Calculated properties

- Zr5Rh3H in P63/mcm: a learned potential, Reuss's bound at 300 K, on a structure that the potential relaxed and DFT didn't MLIP-predicted bulk modulus (Reuss average) at 300 K 150.8 GPa
- Th2IrGe2 in C2/m: PET-MAD, Reuss's bound at 300 K (on a structure that the potential relaxed and DFT didn't) MLIP-predicted bulk modulus (Reuss average) at 300 K 102 GPa
- calcium silver antimonide CaAgSb in F-43m: a learned potential, Reuss's bound at 300 K, on a structure that the potential relaxed and DFT didn't MLIP-predicted bulk modulus (Reuss average) at 300 K 54 GPa
- B5Ba3O15Tb3 in P63mc: a learned potential, Reuss's bound at 300 K, on a structure that the potential relaxed and DFT didn't MLIP-predicted bulk modulus (Reuss average) at 300 K 109.8 GPa
- MoCu2Al4 in I4/mmm: a learned potential, Reuss's bound at 300 K, on a structure that the potential relaxed and DFT didn't MLIP-predicted bulk modulus (Reuss average) at 300 K 122.2 GPa
- O4PTb in Cmcm: PET-OMat, Reuss's bound at 300 K (on a structure that the potential relaxed and DFT didn't) MLIP-predicted bulk modulus (Reuss average) at 300 K 105 GPa
- NbPtGe in Pnma: PET-OMAD, Reuss's bound at 300 K (on a structure that the potential relaxed and DFT didn't) MLIP-predicted bulk modulus (Reuss average) at 300 K 175 GPa
- CaGeOsSi in Cmcm: PET-OMAD, Reuss's bound at 300 K (on a structure that the potential relaxed and DFT didn't) MLIP-predicted bulk modulus (Reuss average) at 300 K 89 GPa
- ZrCoBi in F-43m: PET-OMAD, Reuss's bound at 300 K (on a structure that the potential relaxed and DFT didn't) MLIP-predicted bulk modulus (Reuss average) at 300 K 124 GPa
- RbCuS in P63/mmc: PET-OMAD, Reuss's bound at 300 K (on a structure that the potential relaxed and DFT didn't) MLIP-predicted bulk modulus (Reuss average) at 300 K 38 GPa
- thorium molybdenum carbide Th2MoC2 in I4/mmm: PET-OMat, Reuss's bound at 300 K (on a structure that the potential relaxed and DFT didn't) MLIP-predicted bulk modulus (Reuss average) at 300 K 139 GPa
- Li-Au-Sn compound LiAuSn in Pnma: a learned potential, Reuss's bound at 300 K, on a structure that the potential relaxed and DFT didn't MLIP-predicted bulk modulus (Reuss average) at 300 K 58.6 GPa
- AcOOsP in P4/nmm: PET-MAD, Reuss's bound at 300 K (on a structure that the potential relaxed and DFT didn't) MLIP-predicted bulk modulus (Reuss average) at 300 K 84 GPa
- Cu-Au-Sn compound CuAuSn in Pnma: a learned potential, Reuss's bound at 300 K, on a structure that the potential relaxed and DFT didn't MLIP-predicted bulk modulus (Reuss average) at 300 K 99.2 GPa
- As4Cu2Ge2Si in I-4m2: a learned potential, Reuss's bound at 300 K, on a structure that the potential relaxed and DFT didn't MLIP-predicted bulk modulus (Reuss average) at 300 K 76.8 GPa
- rhodium cadmium zinc boride Rh5Cd2ZnB2 in P4/mbm: a learned potential, Reuss's bound at 300 K, on a structure that the potential relaxed and DFT didn't MLIP-predicted bulk modulus (Reuss average) at 300 K 184.9 GPa
- ordered Ta0.5Nb0.5P4 in C2: a learned potential, Reuss's bound at 300 K, on a structure that the potential relaxed and DFT didn't MLIP-predicted bulk modulus (Reuss average) at 300 K 130.1 GPa
- neodymium nickel arsenide Nd2Ni3As4 in C222: a learned potential, Reuss's bound at 300 K, on a structure that the potential relaxed and DFT didn't MLIP-predicted bulk modulus (Reuss average) at 300 K 108.9 GPa
- lithium nickel manganese oxide Li2NiMnO4 in P2/m: a learned potential, Reuss's bound at 300 K, on a structure that the potential relaxed and DFT didn't MLIP-predicted bulk modulus (Reuss average) at 300 K 125.1 GPa
- thorium arsenide ThAs in Fm-3m: PET-MAD, Reuss's bound at 300 K, on a structure that the potential relaxed and DFT didn't MLIP-predicted bulk modulus (Reuss average) at 300 K 94.7 GPa [expt.: bulk modulus 118 GPa (high-pressure X-ray diffraction)]
- Dy2Ni2As in P63/mmc: PET-OMat, Reuss's bound at 300 K, on a structure that the potential relaxed and DFT didn't MLIP-predicted bulk modulus (Reuss average) at 300 K 81.3 GPa
- F6SiSr in R-3m: PET-OMAD, Reuss's bound at 300 K (on a structure that the potential relaxed and DFT didn't) MLIP-predicted bulk modulus (Reuss average) at 300 K 54 GPa
- Tb-Zn-Ga compound Tb2ZnGa3 in P3m1: a learned potential, Reuss's bound at 300 K, on a structure that the potential relaxed and DFT didn't MLIP-predicted bulk modulus (Reuss average) at 300 K 74.1 GPa
- Hf6CoBi2 in P-62m: PET-MAD, Reuss's bound at 300 K (on a structure that the potential relaxed and DFT didn't) MLIP-predicted bulk modulus (Reuss average) at 300 K 103 GPa